Crystal  Space group  System  Theory  Remark  Result  experiment
Ni2MnGa  -  (100) film, about 8 Å thick ({110} on the underlying tetragonal axes), with W for the outermost Mn  r²SCAN  -  total magnetic moment per atom 0.44 Bohr magnetons per atom  -
rutile-type IrO<sub>2</sub>  -  neutral interstitial C atom (C<sub>i</sub>), 24-atom cell  PBEsol  -  electronic density of states near the Fermi level (within about 0.4 eV) 0.479 states/eV per atom  -
rutile VO<sub>2</sub>(100) surface  P4<sub>2</sub>/mnm  4.5 Å film  LDA  -  total magnetic moment per atom 0.33 Bohr magnetons per atom  -
1T-SnS<sub>2</sub>  -  freestanding sheet, 4 layers  PBE+D3(BJ)  -  ionization energy 6.62 eV  SnS2 (P-3m1): ionisation energy 6.44 eV (single crystal, 300 K, slight surface contamination, possible band bending, XPS)
ordered Cd<sub>0.8</sub>Zn<sub>0.2</sub>Te(100) surface  Imm2  6.9 Å film  PBE  -  average distance from each atom to its closest neighbor 2.744 Å; slab thickness d between the centres of the outermost atoms 5.053 Å; smallest interatomic separation 2.609 Å  -
fluorite-type SrF<sub>2</sub>  -  -  HSE06@PBE  -  calculated minimum direct band gap 9.174 eV  -
GaSBr  -  freestanding sheet  TPSS  -  calculated widest band gap in the vicinity of the Fermi level 1.567 eV; calculated highest occupied to lowest unoccupied eigenvalue gap 1.567 eV  -
Y2BiO2  I4/mmm  N substituting for O, under -0.75% of biaxial strain in the (001) plane (on the ordered crystal's own axes), 1 in 10  PBE  -  electronic density of states near the Fermi level (within about 0.4 eV) 0.136 states/eV per atom  -
HfNbS<sub>4</sub>  P-3m1  Sb at the Nb position (SbNb), 1 in 4  PBE  doubtful: it includes the strain energy of another functional's geometry  substitution energy E<sub>sub</sub> 2.80 eV  -
ordered PbHf<sub>0.5</sub>Zr<sub>0.5</sub>S<sub>3</sub>  Pmc2<sub>1</sub>  -  LDA  -  electron band mass 0.65 m0  -
Ti3MnO8  P63mc  neutral Mn-on-Ti antisite, 24-atom cell  PBE  -  average outward relaxation of the first-neighbor shell around the defect -0.031 Å; largest atomic shift in the host crystal 0.067 Å  -
AlGaAs2  Cm  -  GFN1-xTB (tight binding)  -  arithmetic mean of the Voigt and Reuss shear moduli 29.58 GPa; aggregate Young's modulus Y (VRH) 76.46 GPa; mixing energy relative to GaAs and AlAs in the P63mc structure -29.2 meV/atom  -
B2 YCu  -  Cd at the Cu position (CdCu), 1 in 16  PBEsol  -  lattice constant a 3.442 Å; mean dopant–neighbour distance over the 8 closest atoms 3.071 Å; relative change in mean atomic volume 1.476 %  -
Rh<sub>2</sub>NiPtPb<sub>8</sub>  P422  -  PET-OMat-S (machine-learned potential)  -  arithmetic mean of the Voigt and Reuss shear moduli 20.32 GPa; aggregate Young's modulus Y (VRH) 55.56 GPa; highest Gamma-point phonon wavenumber of the calculated cell 143.6 cm^-1; mixing energy relative to RhPtPb<sub>4</sub> and RhNiPb<sub>4</sub> in the I422 structure -0.621 meV/atom; Poisson's ratio from the Hill-averaged bulk and shear moduli 0.367; v<sub>L</sub> (polycrystal) 2.767 km/s  -
ordered W<sub>0.5</sub>Mo<sub>0.5</sub>Se<sub>2</sub>  Pmmn  -  PBE+D3(BJ)  -  calculated bandgap energy 0.79 eV  W0.5Mo0.5Se2 (monolayer, P63/mmc): optical gap 1.63 eV (monolayer, 12 K, photoluminescence)
MgSiO<sub>3</sub>(100) surface  C2/m  5.2 Å film  HSE06@PBE  -  calculated bandgap energy 4.74 eV  bulk MgSiO3 (enstatite, Pbca): band gap 8.8 eV (300 K, normal-incidence specular reflectance)